We ran DFT-PBEsol on inverse Heusler Mn2CoAl ((001)-plane biaxial strain: +2.4%, cell clamped out of plane) (remark: doubtful; without LO-TO splitting) and found that its highest-frequency Γ mode without LO–TO splitting is 357 1/cm.

We ran hybrid DFT (HSE06) on ordered Sn0.5Si0.5O2 in Cmmm (constrained to the GeSiO4 lattice) and found that its theoretical bandgap is 5.98 eV.

When LaCo9Zn2 in R-3m is calculated with DFT-PBE, the highest spin moment of any atom is 1.590 μ_B.

When ordered In0.75Al0.25Bi in P3m1 is calculated with MACE-MPA-0+D3(BJ) (machine-learned potential) (remark: without LO-TO splitting), the highest-frequency Γ mode without LO–TO splitting is 243 1/cm.

When InGaNAs in Pm (-1% strain applied along the [010] axis) is calculated with PBE+D4, the density of states N(E) averaged over approximately EF ± 0.2 eV is 0.114 states/eV per atom.

When ordered Sc0.6In0.4N in I4/mmm is calculated with DFT-PBE, the softest optical mode frequency at q = 0 (negative if unstable) is 102.8 1/cm.

We ran HSE03 on a sheet of CrSnTe3 and found that its valence band maximum below the vacuum level is 5.03 eV.

We ran DFT-PBE on LiNbSe3 in R3c and found that its density is 4.981 g/cc, its avg. NN distance rNN is 2.504 Å, its cell parameter a is 6.640 Å, its c-axis length is 17.64 Å and its average distance from the Se site to its 4 nearest neighbors is 2.655 Å.

We ran PET-OMat-S+D3(BJ) (machine-learned potential) on ordered InSe0.5S0.5 in P3m1 (ordering with P3m1 symmetry, 33% of pairs unlike) and found that its volume is 27.7 Å³ per atom.

We ran MACE-MPA-0 (machine-learned potential) on CoNi3Cu2Sn2 in Pm (remark: without LO-TO splitting) and found that its highest-frequency Γ mode without LO–TO splitting is 221 1/cm.

We ran optB88-vdW on HfTiN in Cmmm (-1% isotropic strain within the (100) plane) and found that its volume is 13.8 Å³ per atom.

We ran DFT-PBE on LiCuO in I4/mmm and found that its energy difference ΔE with respect to the Cmme phase is -129.5 meV per atom.

We ran DFT (LDA) on AgAlTe2 in I-42d (+1.5% strain applied along the [100] axis) and found that its volume is 29.0 Å³ per atom. Experimentally, unstrained AgAlTe2 (I-42d) has a volume of 29.31 Å³/atom (diffraction).

We ran DFT-PBEsol on HfTi2SiO8 in Pmmm (at 5 GPa) and found that its volume is 10.1 Å³ per atom.

When Ag6InSn in P4/mmm is calculated with DFT (LDA), the density of states N(E) averaged over approximately EF ± 0.2 eV is 0.309 states/eV per atom.

We ran LDA (VWN) on Be2Ge in Fm-3m (+0.75% isotropic strain within the (110) plane) and found that its density of states N(E) averaged over approximately EF ± 0.2 eV is 0.078 states/eV per atom.

We ran rigid-ion Morse (force field) on Zr2GeSiO8 in I-4 (-1.6% strain applied along the [100] axis) and found that its strain energy per atom is 3.060 meV per atom and its σ_uniaxial (tensile > 0) is -5.947 GPa.

We ran PBEsol+D3(BJ) on elpasolite Cs2LiLaCl6 in Fm-3m (at a pressure of 1 GPa) (remark: without LO-TO splitting) and found that its highest-frequency Γ mode without LO–TO splitting is 330 1/cm.

When HoNi4Ge12 in Im-3 is calculated with DFT-PBE, the cell parameter a is 8.385 Å.

When Pt3Se4Te2 in P3m1 (-2% isotropic strain within the (0001) plane) is calculated with DFT (LDA), the density of states N(E) averaged over approximately EF ± 0.2 eV is 0.346 states/eV per atom.

We ran optB88-vdW on GeSe2 in P-3m1 (remark: without LO-TO splitting) and found that its highest-frequency Γ mode without LO–TO splitting is 255 1/cm.

We ran DFT-PBE on Na2CuF4 in P21/c (+3% uniaxial strain along [010], other dimensions held) and found that its net magnetization is 0.14 Bohr magnetons per atom.

When Ti2SiV in P4/mmm is calculated with PET-OMat-S (machine-learned potential), the compression modulus is 141 GPa.

When Sn3SSe5 in P3m1 is calculated with HSE06@PBE, the theoretical bandgap is 1.07 eV. In experiments on Sn3SSe5 (alloy, P-3m1), the optical gap is 1.41 eV (300 K, piezoreflectance).

When AuAlBr4 in R-3m is calculated with SevenNet-0 (machine-learned potential) (remark: doubtful: it includes the strain energy of another functional's geometry), the heat of formation is -0.44 eV/atom.

We ran PBE+U on EuSb2Nb2O9 in Cmc21 and found that its cell parameter a is 25.07 Å, its b is 5.643 Å and its c-axis length is 5.815 Å.

When V6SnSb in Pm-3 (+2% isotropic strain within the (110) plane) is calculated with DFT-PBE, the density of states N(E) averaged over approximately EF ± 0.2 eV is 0.979 states/eV per atom, the strain energy per atom is 8.178 meV per atom and the direction-averaged in-plane stress σip (positive for tension) is 4.310 GPa.

We ran SCAN on Pb2TiNbO6 in P4/mmm (remark: doubtful: the k-mesh, or the interpolation on it, may be too coarse) and found that its density of states N(E) averaged over approximately EF ± 0.2 eV is 0.244 states/eV per atom.

We ran PET-OMat-S (machine-learned potential) on HfSiC2 in R3m (+2.25% [11-20]/[1-100] shear strain) and found that its strain energy per atom is 1.845 meV per atom and its shear stress τ is 2.042 GPa.

We ran DFT-PBEsol on KTlI2 in P-3m1 (remark: without LO-TO splitting) and found that its highest-frequency Γ mode without LO–TO splitting is 114 1/cm.

We ran WC on hcp Ni in P63/mmc and found that its density of states N(E) averaged over approximately EF ± 0.2 eV is 2.050 states/eV per atom, its Fermi velocity averaged over the Fermi surface is 1.961 10⁵ m/s, its electron spin polarization in an energy window around EF is -83.58 % and its highest spin moment of any atom is 0.698 μ_B. Measurements on Ni (Fm-3m) find an ordered moment of 0.62 μB (for Ni, neutron scattering).

We ran HSE06+D4 on delafossite AgInO2 in R-3m and found that its theoretical direct band gap is 2.577 eV. In experiments on it, the smallest direct gap is 3.0 eV (3-layer polytype, powder, diffuse reflectance).